Simulation summary

r2SCAN+rVV10 gives NiFeTh3N5 (C2/m) (remark: the magnetic order is undecided) a maximum atomic magnetic moment μ<sub>max</sub> of 2.17 μ_B, a volume magnetization μ<sub>0M</sub> of 0.26 T, a modulus of the electron spin polarization P(E<sub>F</sub>) of 35 % and an E(lowest non-FM order) − E(FM) of 2 meV per magnetic atom. r2SCAN+U predicts that NiFe5O9 (P-1) has a maximum atomic magnetic moment μ<sub>max</sub> of 3.88 μ_B, a volume magnetization μ<sub>0M</sub> of 0.47 T and an E(lowest non-FM order) − E(FM) of -169 meV per magnetic atom. r2SCAN+U gives Mn<sub>11</sub>Sb<sub>2</sub>O<sub>14</sub> (R-3m) a maximum atomic magnetic moment μ<sub>max</sub> of 4.27 μ_B, a volume magnetization μ<sub>0M</sub> of 0.00 T and an E(lowest non-FM order) − E(FM) of -95 meV per magnetic atom. r2SCAN+U+rVV10 predicts that Cu<sub>2</sub>V<sub>2</sub>O<sub>7</sub> (P-1) (remark: the magnetic order is undecided) has a maximum atomic magnetic moment μ<sub>max</sub> of 0.71 μ_B, a volume magnetization μ<sub>0M</sub> of 0.00 T and an E(lowest non-FM order) − E(FM) of -3 meV per magnetic atom. As measured, Cu2V2O7 (Fdd2) has an ordered moment of 0.93 μB (for Cu, neutron diffraction). HSE06 gives spinel Co<sub>3</sub>O<sub>4</sub> a maximum atomic magnetic moment μ<sub>max</sub> of 2.48 μ_B, a volume magnetization μ<sub>0M</sub> of 0.00 T and an E(lowest non-FM order) − E(FM) of -9 meV per magnetic atom. Experimentally, it has an ordered moment of 3.4 μB (spinel, for Co, neutron diffraction). r2SCAN+rVV10 gives CsLi<sub>3</sub>Ba<sub>4</sub>As<sub>3</sub> (P-6m2) a maximum atomic magnetic moment μ<sub>max</sub> of 0.15 μ_B, a volume magnetization μ<sub>0M</sub> of 0.03 T and a modulus of the electron spin polarization P(E<sub>F</sub>) of 16 %. r2SCAN predicts that Ta<sub>3</sub>VO (Cm) has a maximum atomic magnetic moment μ<sub>max</sub> of 0.87 μ_B, a volume magnetization μ<sub>0M</sub> of 0.00 T, a modulus of the electron spin polarization P(E<sub>F</sub>) of 0.00 % and an E(lowest non-FM order) − E(FM) of -28 meV per magnetic atom. r2SCAN gives La7Cu6RhO21 (P-1) a maximum atomic magnetic moment μ<sub>max</sub> of 0.73 μ_B and a volume magnetization μ<sub>0M</sub> of 0.06 T.